Calculated properties

When Nb$_{2}$TiSiC$_{4}$ (P3m1, no. 156) (uniaxial [11$\bar{2}$0] strain of +2.4%, laterally clamped) is calculated with r2SCAN meta-GGA, the density of states within about 0.2 eV of the Fermi level is 0.429 states/eV per atom, the energy relative to the unstrained cell is 6.488 meV/atom and the uniaxial stress, positive in tension is 6.532 GPa.

We ran SCAN+rVV10 on In2Ga2NSb3 (P3m1) and found that its energy of formation is 0.10 eV/atom.

When Ca$_{2}$Rh (Fm$\bar{3}$m, no. 225) is calculated with r2SCAN meta-GGA, the lattice constant a is 6.889 Å, the density is 3.720 g/cm³ and the mean distance to the nearest neighbour is 2.983 Å.

When RbCdP (P$\bar{6}$m2, no. 187) is calculated with DFT (PBEsol), the lowest optical phonon at the zone centre (negative if imaginary) is 68.82 cm⁻¹.

We ran r2SCAN meta-GGA on InAl$_{2}$N$_{3}$ (Imm2, no. 44) (+1% biaxial strain in (010), no Poisson relaxation) and found that its mean distance to the nearest neighbour is 1.936 Å, its shortest distance from In to its first shell of neighbours is 2.149 Å and its longest distance from In to its first shell of neighbours is 2.184 Å.

When Sc4GaAs5 (Imm2) is calculated with PET-OMat-S (machine-learned potential), the lowest optical phonon at the zone centre (negative if imaginary) is 33.13 cm⁻¹.

When Ba$_{2}$ZnCdSn$_{2}$ (C2/m, no. 12) is calculated with HISS, the volume is 33.1 Å³/atom.

When Al$_{4}$PAs$_{2}$Sb (I$\bar{4}$, no. 82) is calculated with DFT (PBEsol), the volume is 23.6 Å³/atom.

We ran DFT (PBEsol) on VRh3 (Pm-3m) (+2.4% uniaxial strain along [001]) (remark: without LO-TO splitting) and found that its top optical phonon is 233 cm-1.

We ran PET-OMAD-S (machine-learned potential) on BePbPAs (I2$_{1}$2$_{1}$2$_{1}$, no. 24) and found that its volume is 21.6 Å³/atom.

When V$_{2}$In (I4/mmm, no. 139) is calculated with HSEsol (remark: without LO-TO splitting), the top optical phonon is 330 cm-1.

When Zr$_{2}$VC$_{3}$ (I4/mmm, no. 139) (same cell size and shape as Zr$_{2}$TiC$_{3}$) is calculated with r2SCAN+rVV10, the computed band gap is 0.00 eV.

We ran PET-MAD-S 1.6 (machine-learned potential) on CuAg$_{2}$Al (I4/mmm, no. 139) and found that its volume is 15.1 Å³/atom.

When Ba2MgS2I2 (I4/mmm) is calculated with DFT (PBEsol), the elastic constant C13 is 17.94 GPa, the elastic constant C33 is 54.46 GPa, the elastic constant C44 is 13.82 GPa, the Poisson's ratio (Hill average) is 0.266, the longitudinal speed of sound in a polycrystal is 3.621 km/s and the transverse speed of sound in a polycrystal is 2.046 km/s.

When ZrGeO4 (I41/a) (at 10 GPa) is calculated with PET-OMAD-S (machine-learned potential) (remark: without LO-TO splitting), the top optical phonon is 801 cm-1. Measurements on ZrGeO4 (I41/a) at ambient pressure find a highest zone-centre phonon of 802 cm⁻¹ (powder, Raman spectroscopy).

When Bi4SeTe5 (R-3m) (+1.6% uniaxial strain along [1-100]) is calculated with DFT-LDA (remark: doubtful: the gap is so narrow that the bands may be crossed or inverted), the computed smallest direct gap is 0.040 eV.

We ran GAM on ScAl$_{2}$N$_{3}$ (I$\bar{4}$m2, no. 119) (under uniaxial strain of -1.5% in the [100] direction) and found that its energy relative to the unstrained cell is 1.985 meV/atom and its uniaxial stress, positive in tension is -3.866 GPa.

We ran r2SCAN meta-GGA on Cu2ZnSiSe2Te2 (Fmm2) (-1% uniaxial strain along [001]) and found that its energy relative to the unstrained cell is 0.366 meV/atom and its uniaxial stress, positive in tension is -0.490 GPa.

We ran r2SCAN meta-GGA on Bi4 K1 Rb3 Sr4 (I4mm, no. 107) (biaxial ε∥ = +3.6%, (001) plane) (remark: without LO-TO splitting) and found that its top optical phonon is 139 cm-1.

We ran HSE06+D3(BJ) on VCdI$_{4}$ (C2/m, no. 12) and found that its volume is 32.3 Å³/atom.

When CaFe$_{2}$HfO$_{6}$ (R3, no. 146) is calculated with PBEsol+DMFT (remark: not the ground state), the largest lasting moment of a d shell in the paramagnet is 4.704 μB and the largest instantaneous moment of a d shell is 4.731 μB.

When Cs$_{2}$Na$_{2}$Mg$_{4}$AsP$_{3}$ (I4mm, no. 107) is calculated with r2SCAN meta-GGA, the volume is 27.8 Å³/atom.

We ran r2SCAN+D3(BJ)-ATM on LaY3O6 (R3) (remark: without LO-TO splitting) and found that its top optical phonon is 593 cm-1.

When SrPd$_{5}$ (P6/mmm, no. 191) is calculated with HSE06 hybrid DFT, the computed band gap is 0.00 eV.

We ran r2SCAN+SOC on A15 V$_{3}$Au (+2.4% biaxial strain in (001), no Poisson relaxation) (remark: doubtful: the average over energy may be far from the value at the Fermi level itself, and can even change the other way) and found that its density of states within about 0.2 eV of the Fermi level is 1.662 states/eV per atom.

We ran DFT (PBEsol) on ScAgSe2 (P3m1) and found that its static permittivity is 20.5.

When LiS$_{8}$ (P$\bar{1}$, no. 2) (external pressure of 1.5 GPa) is calculated with SCAN+rVV10, the density of states within about 0.2 eV of the Fermi level is 0.249 states/eV per atom.

When PtAg$_{3}$ (P4/mmm, no. 123) is calculated with HSE06 hybrid DFT, the density of states within about 0.2 eV of the Fermi level is 0.266 states/eV per atom and the mean Fermi velocity is 12.20 10⁵ m/s.

When Sc$_{2}$ZrPdPt$_{2}$ (C2/c, no. 15) is calculated with DFT (PBEsol), the computed band gap is 0.00 eV.

When Pb$_{7}$Si (R3m, no. 160) is calculated with r2SCAN meta-GGA, the lowest optical phonon at the zone centre (negative if imaginary) is 15.43 cm⁻¹.

When TiGeO$_{4}$ (I$\bar{4}$m2, no. 119) (-3% biaxial strain in (001), no Poisson relaxation) is calculated with rigid-ion Morse (force field), the energy relative to the unstrained cell is 37.64 meV/atom and the mean in-plane stress, positive in tension is -20.34 GPa.

When V2Ru3Zn (P4/mmm) (-0.8% uniaxial strain along [001]) is calculated with HSE12 (remark: doubtful: the k-mesh, or the interpolation on it, may be too coarse), the density of states within about 0.2 eV of the Fermi level is 0.290 states/eV per atom.